C22H10N8PtS8 (P-1) by r2SCAN+rVV10 → enthalpy of formation 0.18 eV/atom
Th2Rh3IrSi4 (P-4m2) by r²SCAN → enthalpy of formation -1.14 eV/atom
Fr2CaTe2 (#72) by r2SCAN+rVV10 → enthalpy of formation -1.44 eV/atom
Cs2CuH3 (#194) by r2SCAN+rVV10 → enthalpy of formation -0.18 eV/atom
La2YBi3 (#164) by r2SCAN+rVV10 → enthalpy of formation -1.25 eV/atom
BaCuGa2Si (Imm2) by r²SCAN → enthalpy of formation -0.35 eV/atom
Hf9W4S (#194) by r²SCAN → enthalpy of formation -0.31 eV/atom
C9H4CoN2O4 (#14) by r2SCAN+rVV10 → enthalpy of formation -0.41 eV/atom
ZrNiAl2 (Pnma) by r²SCAN → enthalpy of formation -0.64 eV/atom
Rb2CeBr4Cl2 (C2/m) by r2SCAN+rVV10 → enthalpy of formation -2.07 eV/atom
LiTlAgCl3 (P21/m) by r2SCAN+rVV10 → enthalpy of formation -1.29 eV/atom
K6HgO2 (P-31m) by r2SCAN+rVV10 → enthalpy of formation -0.79 eV/atom
Ba2Pd (I41/amd) by r²SCAN → enthalpy of formation -0.43 eV/atom
V2Pd8Sn (#12) by r²SCAN → enthalpy of formation -0.33 eV/atom
Sr4PbPt4O11 (P-1) by r²SCAN → enthalpy of formation -1.78 eV/atom
Ca2MgIr3 (#194) by r²SCAN → enthalpy of formation -0.45 eV/atom
Nb5W4Mo (#123) by r²SCAN → enthalpy of formation -0.05 eV/atom
Y2InTe4 (#227) by r2SCAN+rVV10 → enthalpy of formation -1.25 eV/atom
Zr2ZnGa9 (#123) by r²SCAN → enthalpy of formation -0.24 eV/atom
Y6Rh2O (P21/c) by r²SCAN → enthalpy of formation -1.15 eV/atom
Ti8In4BN3 (#164) by r²SCAN → enthalpy of formation -1.02 eV/atom
CaLa5Sn3 (P63/mcm) by r²SCAN → enthalpy of formation -0.73 eV/atom
Sc3Pd2In3 (#189) by r²SCAN → enthalpy of formation -0.76 eV/atom
C11H7NO6 (#2) by r2SCAN+rVV10 → enthalpy of formation -0.31 eV/atom
LaNiCu (Pmma) by r²SCAN → enthalpy of formation -0.23 eV/atom
Rb3NaU2Se6 (#12) by r2SCAN+rVV10 → enthalpy of formation -1.58 eV/atom
Cs3AcAs2O6 (#164) by r²SCAN → enthalpy of formation -2.16 eV/atom
BaPtSn2Ge (#107) by r²SCAN → enthalpy of formation -0.71 eV/atom
V5Ge2Si (#140) by r²SCAN → enthalpy of formation -0.51 eV/atom
C20H8F6O6 (#2) by r2SCAN+rVV10 → enthalpy of formation -0.44 eV/atom
Y4CNSe2 (#10) by r²SCAN → enthalpy of formation -1.70 eV/atom
Ti2FeNi (Fm-3m) by r²SCAN → enthalpy of formation -0.27 eV/atom; vs experiment: Ti2FeNi (alloy, Pm-3m): formation enthalpy = -136.8 kJ/mol (300 K, solution calorimetry in liquid Al)